K3NbO4 [I-42m, No. 121]; DFT (LDA) (remark: doubtful); hole mass (harmonic mean over directions): 5.435 m_e
IrNi3Ag6Al2 [P3m1, No. 156], using the IrNi3Cu6Al2 cell parameters; DFT-PBEsol; density of states within about 0.4 eV of the Fermi level: 0.439 states/eV per atom
K3TaSeTe3 [Cmc21], Cm order with 39% unlike pairs; DFT (LDA) (remark: doubtful: it includes the strain energy of another functional's geometry); energy relative to the R3m order: 0.828 meV/atom
HfZr2Pt4Bi4 [I-42m, No. 121]; mBEEF; calculated band gap: 0.40 eV
Ti2MnPt2CuAl2 [P-4m2, No. 115]; MS1; density of states within about 0.2 eV of the Fermi level: 0.258 states/eV per atom
TaS2 [R-3m, No. 166]; r²SCAN+D3(BJ); reflectance at 589 nm: 38.52 %; refractive index at 589 nm: 1.656; extinction coefficient at 589 nm: 1.929; refractive index at 193 nm: 2.611; extinction coefficient at 193 nm: 1.952
VPtGa [P6_3/mmc, No. 194]; DFT-PBEsol (remark: not the ground state; doubtful); energy of formation: -0.48 eV per atom
chalcopyrite CuBSe2, biaxially strained by -1.5% in the (001) plane; DFT-PBEsol; onset of strong absorption (10 per μm): 2.437 eV; reflectance at 589 nm: 35.24 %; refractive index at 589 nm: 3.921; extinction coefficient at 589 nm: 0.059; refractive index at 193 nm: 2.564; extinction coefficient at 193 nm: 2.093
Fe7Co9 [I4/mmm, No. 139]; PBEsol+DMFT; largest lasting moment of a d shell in the paramagnet: 1.759 μB; largest instantaneous moment of a d shell: 2.362 μB; mass enhancement of the quasiparticles: 3.150
HfTi2SnS8 [P3m1, No. 156], at a pressure of 3 GPa; HSE06+D3; change in volume: -8.552 %
CsFeI2Br [C2/m, No. 12], moments aligned in the same direction; PBEsol+U; volume: 40.2 Å³ per atom
V2ReS4Se2 [P3m1, No. 156]; rVV10; density of states within about 0.2 eV of the Fermi level: 0.705 states/eV per atom; spin polarisation near the Fermi level: -34.97 %; largest spin moment on one atom: 0.755 μB
HfTe2 [P6_3mc, No. 186]; rev-vdW-DF2; density of states within about 0.2 eV of the Fermi level: 0.301 states/eV per atom
C24H15F6O8AsS8 [P-1]; SevenNet-l3i5+D3(BJ) (machine-learned potential); volume: 11.5 Å³ per atom
IrIn4 [Im-3m, No. 229], using the FeIn4 cell parameters; HSEsol; bulk modulus: 137 GPa
MgPb4SSe4 [I4/m, No. 87]; DFT-r2SCAN; mean electron mass: 0.22 electron masses
orthorhombic LaLuO3; DFT-PBEsol; mean electron mass: 1.90 electron masses
Au [Fm-3m]; rSCAN; calculated band gap: 0.00 eV [experiment: band gap = 0 eV (a metal, no gap)]
La5AgS8 [I-4, No. 82]; DFT-r2SCAN; calculated band gap: 1.86 eV
AlB2-type CrB2 [P6/mmm, No. 191]; DFT (LDA); density of states within about 0.2 eV of the Fermi level: 0.824 states/eV per atom; mean Fermi velocity: 2.958 10⁵ m/s; largest spin moment on one atom: 0.000 μB [experiment: ordered moment = 0.5 μB (for Cr, in a cycloidal order, by neutron scattering, on a very thin sample)]
Cu5Sn [C2/m, No. 12]; DFT-r2SCAN; mean distance from the Cu site to its 12 nearest neighbours: 2.650 Å
ordered Sn0.5Si0.125Ge0.375 [Pmm2, No. 25]; optB86b-vdW (remark: doubtful: it includes the strain energy of another functional's geometry); energy of formation: 0.09 eV per atom
TiIr2Ga [I4/mmm, No. 139]; DFT (LDA); density of states within about 0.2 eV of the Fermi level: 0.256 states/eV per atom; mean Fermi velocity: 7.208 10⁵ m/s
CoPt2Cu5 [I4/mmm, No. 139], using the CoPt2Ni5 cell parameters; DFT-r2SCAN; mean distance to the nearest neighbour: 2.490 Å; mean distance from the Cu site to its 12 nearest neighbours: 2.561 Å
MgNi2O4 [I41/a], spins ferromagnetic; LDA+U; net moment: 0.29 μB per atom
K3AgH4 [Imm2]; N12-SX; calculated band gap: 2.90 eV
Ir2Ni2Cu2AlGa5 [I4mm, No. 107], at a pressure of 4 GPa; DFT-PBEsol; density of states within about 0.4 eV of the Fermi level: 0.303 states/eV per atom
Sr2Pd3ZnGe4 [P-4m2, No. 115]; DFT-HSE06; calculated band gap: 0.00 eV
ordered Cd0.5Zn0.5S [P3m1, No. 156]; HSE06@PBE; calculated smallest direct gap: 2.313 eV
GaSb2Se [R3m, No. 160]; SevenNet-l3i5 (machine-learned potential); lowest optical phonon at the zone centre (negative if imaginary): 25.84 cm⁻¹
Mg2LuAu2Ga2 [R-3m, No. 166], using the Mg2ScAu2Ga2 cell parameters; vdW-DF-cx; calculated band gap: 0.00 eV
Fe4PtAl5 [P4/mmm, No. 123]; MACE-MPA-0 (machine-learned potential); lowest optical phonon at the zone centre (negative if imaginary): 77.24 cm⁻¹